{"formula": "Cu2ZnSiTeSe3", "sg": "Cm", "case": "(221) surface plane", "xc": "r2SCAN+rVV10", "surface energy [J/m²]": 0.56}
{"formula": "Cu2BeSnTe4", "sg": "I-4", "xc": "HSE06+D3", "formation energy [eV per atom]": -0.24}
{"formula": "Zr5TiN6", "sg": "C2/m", "case": "(10-1) surface plane", "xc": "r2SCAN meta-GGA", "work function [eV]": 2.21}
{"formula": "LiBaP", "sg": "P63/mmc", "xc": "HSE06 hybrid DFT", "theoretical band gap [eV]": 1.68}
{"formula": "PbTb2Se4", "sg": "P2/m", "xc": "HSE06 hybrid DFT", "remark": "4f levels left out", "theoretical band gap [eV]": 2.15}
{"formula": "Na3GdI2Br4", "sg": "C2", "xc": "r2SCAN meta-GGA", "remark": "the magnetic order is undecided", "net magnetic moment [μB per atom]": 0.70}
{"formula": "orthorhombic iridium monosilicide", "case": "(011) surface plane", "xc": "DFT-LDA", "work function [eV]": 4.99, "measured": "IrSi (Pnma): work function = 5.08 eV (photoemission in UHV)"}
{"formula": "Ca2WO5", "sg": "P21/c", "case": "(21-1) surface plane", "xc": "r2SCAN meta-GGA", "ionization potential [eV]": 6.38}
{"formula": "La4Ru2I", "sg": "R-3m", "xc": "r2SCAN+rVV10", "barrier to sliding [meV/Å²]": 5.87, "barrier to sliding, at the harder gap if there are two [meV/Å²]": 5.87}
{"formula": "Sr16Zn7SnP16", "sg": "P1", "xc": "HSEsol", "theoretical band gap [eV]": 0.87}
{"formula": "Ti2NiAl3", "sg": "P4/mmm", "xc": "r2SCAN meta-GGA", "volume [Å³ per atom]": 14.6}
{"formula": "Hg2As3Br", "sg": "C2/c", "xc": "HSE06 hybrid DFT", "theoretical least direct gap [eV]": 1.80, "theoretical band gap with spin-orbit coupling [eV]": 1.45}
{"formula": "Ni3Pt7", "sg": "P4/mmm", "xc": "r2SCAN meta-GGA", "remark": "the magnetic order is undecided", "net magnetic moment [μB per atom]": 0.00}
{"formula": "Ag8Cd4Si4SeS15", "sg": "Cm", "xc": "r2SCANh", "volume [Å³ per atom]": 22.4}
{"formula": "Hf3S", "sg": "Cmcm", "case": "(170) surface plane", "xc": "r2SCAN meta-GGA", "surface energy [J/m²]": 1.69}
{"formula": "beta-CeZnPO", "xc": "r2SCAN meta-GGA", "largest atomic moment [μB]": 0.90, "magnetisation [T]": 0.00, "lead of parallel spins over the best other order [meV per magnetic atom]": -4}
{"formula": "Sr4Bi2O", "sg": "I4mm", "xc": "r2SCAN+rVV10", "elongation of the equilibrium shape": 1, "mean surface energy of the equilibrium shape [J/m²]": 0.661}
{"formula": "Gd2Ni2In", "sg": "Cmmm", "xc": "r2SCAN meta-GGA", "volume [Å³ per atom]": 20.7}
{"formula": "Cs24Cr7VO28", "sg": "P1", "xc": "HSE06 hybrid DFT", "theoretical band gap [eV]": 2.85}
{"formula": "Ca5ZnO6", "sg": "C2/m", "xc": "r2SCAN+rVV10", "bulk modulus [GPa]": 128}
{"formula": "BaSrSb3", "sg": "Pnna", "case": "(101) surface plane", "xc": "RPBE", "adsorption energy of N by RPBE [eV]": 0.83}
{"formula": "PbTb2Te4", "sg": "Pnma", "xc": "r2SCAN+rVV10", "shear modulus [GPa]": 19, "Young's modulus [GPa]": 50}
{"formula": "YFe4Si2", "sg": "Pnnm", "case": "(110) surface plane", "xc": "r2SCAN meta-GGA", "surface energy [J/m²]": 1.87}
{"formula": "LaGaTe2", "sg": "P21/m", "case": "(012) surface plane", "xc": "r2SCAN+rVV10", "surface energy [J/m²]": 0.59}